With PBEsol, we obtain for CrB2 in R-3m (-1.2% biaxial strain in the (10-10) plane) a volume of 7.5 A^3/atom. As measured, unstrained CrB2 (P6/mmm) has a volume of 7.82 Å³/atom (diffraction).
With MACE-MPA-0 (machine-learned potential), we obtain for Hf6CrSn2 intermetallic in P-62m, No. 189 (+3.6% biaxial strain in the (10-10) plane, other dimensions held) a strain energy per atom of 35.22 meV atom⁻¹ and an average in-plane stress (tensile positive) of 6.911 GPa.
With PBEsol, we obtain for Sc2Pt3Pd3 intermetallic in Pmmm, No. 47 a R(589 nm) of 60.48 %, a n(589 nm) of 5.485, an extinction coefficient at 589 nm of 3.669 and an extinction coefficient at 193 nm of 2.006.
Calculations on Ta7W in Cmmm (+1% uniaxial strain along [100]) with r2SCAN yield a cell parameter a of 6.644 Å, a b-axis lattice constant of 13.13 Å, a cell length c of 3.273 Å, a density ρ of 16.88 g/cc, an average nearest-neighbor distance of 2.828 Å and a distance from tungsten to the closest atom in its first coordination shell of 2.806 Å.
Calculations on Heusler TaCo2Al with PBEsol+SOC (remark: doubtful: the smearing may have much effect on the result) yield a magnetic moment of 0.48 μ_B/atom. Measurements on TaCo2Al (Fm-3m) find a saturation moment per atom of 0.375 μB (L2_1).
With SevenNet-0 (machine-learned potential), we obtain for Ti2RuAl2 intermetallic in R3m, No. 160 (remark: without LO-TO splitting) a top zone-centre optical mode of 371 cm⁻¹.
With PBEsol, we obtain for the scandium chromium aluminum oxide ScCr2AlO6 in R3, No. 146 (+0.8% uniaxial strain along [0001]) a volume of 9.8 A^3/atom.
Calculations on Hf6CrOsRu4 intermetallic in Immm, No. 71 with PBEsol yield a density ρ of 14.44 g/cc, an average nearest-neighbor distance of 2.768 Å, a cell parameter a of 4.535 Å, a b-axis lattice constant of 6.402 Å, a cell length c of 13.61 Å and a ⟨dNN⟩ (Hf site, 14-fold coordination) of 2.960 Å.
Calculations on the zinc manganese chromium oxide ZnMn2CrO6 in R3, No. 146 (+0.75% biaxial strain in the (0001) plane) with PBEsol yield a magnetic moment of 0.40 μ_B/atom.
With r2SCAN, we obtain for NiAu7 intermetallic in I4/mmm, No. 139 an electronic density of states near the Fermi level (within about 0.4 eV) of 0.435 states/eV per atom.
Calculations on the magnesium zinc mercury telluride Mg2ZnHg4Te7 in R3m, No. 160 with HSE06 yield a volume of 34.0 A^3/atom.
Calculations on RuCu3Al4 intermetallic in P4/mmm, No. 123 with LDA (remark: doubtful: it includes the strain energy of another functional's geometry) yield a formation enthalpy of -0.35 eV/atom.
Calculations on Y2Co4In3 intermetallic in P-3m1, No. 164 with LDA yield a magnetic moment of 0.34 μ_B/atom.
With SevenNet-l3i5 (machine-learned potential), we obtain for ordered In1.5Ga0.5NAs in Cm, No. 8 a shear modulus (VRH average) of 23.68 GPa, an E_Hill of 63.90 GPa, a polycrystalline Poisson's ratio ν (Hill average) of 0.349, an empirically predicted hardness HV of 3.576 GPa, a longitudinal wave velocity of the polycrystalline aggregate of 4.113 km s⁻¹ and a transverse wave speed cT in a polycrystalline solid of 1.979 km s⁻¹.
Calculations on Sn5C4O in Immm, No. 71 (-3% biaxial strain in the (001) plane) with r2SCAN yield an electronic density of states near the Fermi level (within about 0.2 eV) of 0.127 states/eV per atom, a strain energy per atom of 26.29 meV atom⁻¹ and an average in-plane stress (tensile positive) of -10.47 GPa.
With rVV10, we obtain for BiSe2 (bismuth diselenide) in P-1, No. 2 (at 1 GPa) (remark: doubtful: the gap is so narrow that the bands may be inverted) an orientationally averaged effective hole mass (harmonic average) of 0.253 m0.
With AM05, we obtain for the scandium zirconium phosphide ScZrP2 in Fd-3m, No. 227 (remark: doubtful: it includes the strain energy of another functional's geometry) a formation enthalpy of -1.48 eV/atom.
Calculations on the indium gallium aluminum phosphide In5GaAlP7 in R3m, No. 160 with PET-OMat-S (machine-learned potential) yield a K0 of 63 GPa.
Calculations on AlNbO4 in P21212 (-0.5% biaxial strain in the (100) plane) with HSE06 yield a calculated band gap of 3.80 eV.
Calculations on ordered Ba0.5Ca1.5Ni3Cu in R3m, No. 160 with r2SCAN+rVV10 yield an electronic density of states near the Fermi level (within about 0.4 eV) of 0.615 states/eV per atom.
Calculations on Cu2HgSiSeS2Te in Cm, No. 8 (+3% uniaxial strain along [001]) with PBEsol yield a strain energy per atom of 3.796 meV atom⁻¹ and a stress along the uniaxial loading direction (positive for tension) of 1.913 GPa.
With PET-MAD-S 1.6+D3(BJ) (machine-learned potential), we obtain for C4H16Cl6N2Pt in Immm (at 4 GPa) a volume of 10.5 A^3/atom.
Calculations on the palladium gallium fluoride PdGaF6 in C2/m, No. 12 with rev-vdW-DF2 yield a formation enthalpy of -1.88 eV/atom.
Calculations on TiGeO4 in P-4m2, No. 115 (on the lattice of HfGeO4) with r2SCAN yield a CBM effective mass of 0.34 m0.
With PBEsol, we obtain for MgY3Rh3Zn2 intermetallic in Amm2, No. 38 a volume of 18.8 A^3/atom.
Calculations on C16H10ZnN4O2 in P-1, No. 2 (at 2 GPa) with HSE06+D3 yield a calculated minimum direct band gap of 3.329 eV.
With rVV10, we obtain for 2H-VTe2 in P63/mmc an electronic density of states near the Fermi level (within about 0.2 eV) of 0.332 states/eV per atom, a spin polarisation of the electronic states near the Fermi level of -41.85 %, a shear modulus (VRH average) of 18.60 GPa, an E_Hill of 47.33 GPa, a largest atomic spin magnetic moment of 1.010 μB and an E − E_1T of 8.94 meV atom⁻¹.
Calculations on In2CoSn intermetallic in F-43m, No. 216 with SCAN yield an electronic density of states near the Fermi level (within about 0.2 eV) of 0.949 states/eV per atom and a Fermi velocity averaged over the Fermi surface of 4.108 10⁵ m/s.
With AM05, we obtain for ZrIr3Ge2Si2 in Pm, No. 6 an electronic density of states near the Fermi level (within about 0.2 eV) of 0.470 states/eV per atom.
Calculations on CrAu3 in Pm-3m (+1% biaxial strain in the (001) plane) with PBEsol (remark: doubtful) yield a magnetocrystalline anisotropy energy (positive for an easy axis) of -0.050 meV atom⁻¹ and a MAE density (easy axis if positive) of -0.481 MJ/m³.
Calculations on ZrTeF2 in Pmmn, No. 59 with r2SCAN yield a density ρ of 6.796 g/cc, an average nearest-neighbor distance of 2.496 Å, a cell parameter a of 3.850 Å, a b-axis lattice constant of 5.297 Å, a cell length c of 6.154 Å and a ⟨dNN⟩ (Zr site, 6-fold coordination) of 2.329 Å.
Calculations on the potassium silver chloride KAgCl3 in R-3c, No. 167 (-0.8% biaxial strain in the (0001) plane) with PET-OMat-S (machine-learned potential) yield a strain energy per atom of 0.478 meV atom⁻¹ and an average in-plane stress (tensile positive) of -0.363 GPa.